PBEsol gives a (001)-cut slab of Ag$_{2}$Li (about 14 Å thick ({0001} on the underlying hexagonal axes), with Au for the outermost Ag) a work function Φ of 4.13 eV.

PBEsol predicts that a (010)-oriented surface of NiGe (Pmmn, #59) (8.4 Å film) has a work function Φ of 4.54 eV.

Measurements on TaS2 (P-3m1) find a work function of 5.2 eV. r²SCAN gives a 2D sheet of 1T-TaS$_{2}$ (2 layers) a work function Φ of 5.14 eV.

r²SCAN predicts that a (110)-oriented surface of NiPtRu$_{2}$ (P4mm, #99) (9.5 Å film) has a work function Φ of 5.04 eV.

PBE gives a (100)-oriented surface of SnHfO$_{4}$ (Cmmm, #65) (3.4 Å film) a work function Φ of 6.13 eV.

As measured, HfN (Fm-3m) has a work function of 3.7 eV. PBE predicts that a (10-10)-oriented surface of HfN (P6$_{3}$/mmc, #194) (10.9 Å film) has a work function Φ of 3.85 eV.

RPBE predicts that a (10-10)-oriented surface of VSc$_{2}$N$_{3}$ (P-3m1, #164) (7.9 Å film) has a work function Φ of 2.40 eV.

LDA predicts that a (010)-oriented surface of WZrHfN$_{3}$ (Imm2, #44) (6.7 Å film) has a work function Φ of 2.91 eV.

LAK gives Sn substituting for Bi in a sheet of MnBi2Te4 (25% Sn) (remark: doubtful) a work function Φ of 4.84 eV.

LDA gives a sheet of PdTa2S5Se (Cm) (2 layers) (remark: doubtful) a work function Φ of 5.64 eV.

PBEsol predicts that a (11-20)-oriented surface of MgLi$_{5}$ (P-6m2, #187) (6.1 Å film) has a work function Φ of 3.03 eV.

PBEsol predicts that a 2D sheet of 1T-PtSSe (3 layers) (remark: doubtful) has a work function Φ of 4.44 eV.